Computed values

K₃CeP₂S₈ (space group P2₁/c, #14)
functional: MVS
largest spin moment on one atom: 1.089 μB

K2MoOCl5 (space group I4mm), -3% uniaxial strain along [100]
functional: HSE
largest spin moment on one atom: 0.901 μB

ferrous pyrophosphate (Fe₂P₂O₇) (space group C2/m, #12), +1% uniaxial strain along [010]
functional: TPSS
largest spin moment on one atom: 3.627 μB

Ba₄CuO₅ (space group I4/m, #87)
functional: HSE
largest spin moment on one atom: 0.686 μB

NiB₂SiO₆ (space group R3̄, #148)
functional: AM05+SOC
largest spin moment on one atom: 1.586 μB
largest orbital moment on one atom, in size: 0.143 μB

LuVAsO (space group Pmma, #51)
functional: SCAN+rVV10
largest spin moment on one atom: 2.378 μB

Hf₃VO₈ (space group P4̄m2, #115)
functional: SCAN
largest spin moment on one atom: 1.103 μB

CdCoF₅ (space group Immm, #71), spins ferromagnetic
functional: SCAN
largest spin moment on one atom: 3.254 μB

Ba2CoUO6 (space group Fm-3m)
functional: optB88-vdW+U
largest spin moment on one atom: 2.408 μB

Rb₃MnO₄ (space group I4̄2m, #121), at 0.5 GPa
functional: DD-r2SCANH
largest spin moment on one atom: 1.972 μB

spinel nickel germanate, at 7.5 GPa
functional: r²SCAN
largest spin moment on one atom: 1.651 μB
median energy of the optical transitions: 8.105 eV
observed: Ni2GeO4 (cubic, Fd-3m) at ambient pressure: ordered moment 2.2 μB (for Ni, 4.2 K)

Cs₃MnO₄ (space group I4̄2m, #121), on the lattice of Cs3ReO4
functional: GGA-PBEsol
largest spin moment on one atom: 1.588 μB

Cr₂OSeBr₂ (space group Pmmn, #59), at 1 GPa
functional: HISS
largest spin moment on one atom: 2.938 μB

Sc₃FeO₆ (space group Cmc2₁, #36), spins alternating (001) planes
functional: WC
largest spin moment on one atom: 3.861 μB

RaMnSeO₆ (space group P312, #149), at 6 GPa
functional: HSE12s
largest spin moment on one atom: 3.021 μB

TlNiAlF₆ (space group P312, #149), +3.6% biaxial strain in the (0001) plane
functional: mTASK
largest spin moment on one atom: 1.824 μB

ferric arsenate (FeAsO₄) (space group C2, #5), on the lattice of FePO4
functional: LC-ωPBE
largest spin moment on one atom: 4.182 μB
observed: unstrained FeAsO4 (P21/c): ordered moment 4.01 μB (for Fe, 4.2 K, time-of-flight neutron powder diffraction)

ErPSe₄ (space group I4₁/amd, #141)
functional: HISS
largest spin moment on one atom: 2.998 μB

SrMnCl4 (space group P2/m)
functional: GGA-PBEsol
largest spin moment on one atom: 4.345 μB

MgMn₂NbO₆ (space group P1, #1)
functional: PBEsol+U
largest spin moment on one atom: 4.580 μB

iron(III) bromide (FeBr₃) (space group R3̄, #148)
functional: r2SCAN+rVV10
remark: not the ground state
largest spin moment on one atom: 3.974 μB
observed: ordered moment 4.9 μB (single crystal, for Fe, 4.8 K, single-crystal neutron diffraction)

PbNiC₂O₆ (space group R3̄m, #166), at 2.5 GPa
functional: PBEsol+U
largest spin moment on one atom: 1.758 μB

Sr5V5O14 (space group P-3m1)
functional: r²SCAN
largest spin moment on one atom: 2.170 μB

MnIn₂SnO₆ (space group R3, #146), +3% biaxial strain in the (10-10) plane, other dimensions held
functional: HSE
largest spin moment on one atom: 4.601 μB